Computed values

| compound | space group | case | theory | remark | result | lab value |
|---|---|---|---|---|---|---|
| tetragonal In | I4/mmm | +2% [001] uniaxial strain | PBEsol | - | electronic density of states near the Fermi level (within about 0.2 eV) 0.422 states/eV per atom; mean Fermi speed 15.59 10⁵ m/s; ħω_p (directional average) 10.49 eV; basal-plane Drude plasma energy ħω_p 10.41 eV; ħω_p,c 10.66 eV; directionally averaged resistivity–mean free path product 7.367 10⁻¹⁶ Ω m² | unstrained In (I4/mmm): plasma energy 10.9 eV (unrestricted Drude plus two-Lorentz fit) |
| tetragonal Li2MgGeS4 | I-4 | - | r2SCAN+SOC | - | volume per atom 20.9 Å³ per atom | - |
| cubic RbNbF3 | Pm-3m | same cell size and shape as RbVF3 | HSE06 | doubtful: a missing or small moment may come from starting with too little spin, or none | electronic density of states near the Fermi level (within about 0.4 eV) 0.709 states/eV per atom | - |
| Sn2Pt2S7Te | Cm | +5.4% shear strain between [001] and [010] | PBEsol | - | strain energy per atom 4.365 meV/atom; shearing stress (τ) 1.131 GPa | - |
| hexagonal Ni3N | P6322 | +2.4% equibiaxial strain in (10-10) | r²SCAN | - | length of lattice vector c 4.342 Å; mass density 8.035 g/cc; average nearest-neighbour interatomic distance 1.867 Å; minimum first-shell distance around Ni 1.866 Å; longest Ni bond length in the first coordination shell 1.890 Å; εzz (z normal to the (10-10) plane) -2.425 % | unstrained Ni3N (P6322): a = 4.622, c = 4.306 Å; unstrained Ni3N (hexagonal, P6322): density 7.66 g/cm³ |
| LiNbO3-type MgTiO3 | - | - | PBEsol | - | C33 266.7 GPa; C44 74.72 GPa; Poisson's ratio νH in the Hill approximation 0.289; longitudinal acoustic velocity (polycrystalline average) 8.530 km/s; transverse sound velocity vt of the polycrystalline aggregate 4.649 km/s; Debye temperature from elastic constants 713.0 K | MgTiO3 (R-3): Debye temperature 687 K (from elastic constants, from the density and sound velocities measured by Liebermann); MgTiO3 (ilmenite structure, R-3): longitudinal speed of sound 8.38 km/s (polycrystal), transverse speed of sound 4.49 km/s (polycrystal) |
| rhombohedral ScInSe2 | R-3m | - | PET-OMAD-S (machine-learned potential) | - | incompressibility 44 GPa | - |
| rhombohedral ordered Ge2.5Sn0.5N4 | R-3m | - | PET-MAD-S 1.6 (machine-learned potential) | - | incompressibility 218 GPa | - |
| trigonal HfTiN | P3m1 | - | r²SCAN | without LO-TO splitting | highest optical phonon frequency at Γ 528 cm-1 | - |
| cubic NbIrSi | F-43m | same cell size and shape as NbIrGe | PBE0+SOC | - | lowest q = 0 optical phonon frequency ν_opt (minus sign if imaginary) 222.9 cm-1 | - |
| M'-LuTaO4 | P2/c | - | PET-OMat-S (machine-learned potential) | - | volume per atom 12.6 Å³ per atom | volume 11.92 Å³/atom (diffraction) |
| tetragonal LaAgF4 | P4/mmm | - | PBEsol | - | volume per atom 15.6 Å³ per atom | - |
| orthorhombic Ta2O5 | Cmmm | (001) in-plane biaxial strain of +2%, no out-of-plane cell relaxation | PET-OMAD-S (machine-learned potential) | - | strain energy per atom 18.43 meV/atom; mean in-plane stress (negative in compression) 10.20 GPa | - |
| monoclinic Cu3AsTe2Se2 | C2 | +3% [001] uniaxial strain | r²SCAN | - | volume per atom 24.0 Å³ per atom | - |
| tetragonal Au2AgAl | P4/mmm | - | PET-MAD-S 1.6 (machine-learned potential) | - | ΔHf -0.24 eV per atom | - |
| orthorhombic YRhIn2 | Cmcm | - | r2SCAN+SOC | doubtful | electronic density of states near the Fermi level (within about 0.2 eV) 0.508 states/eV per atom | - |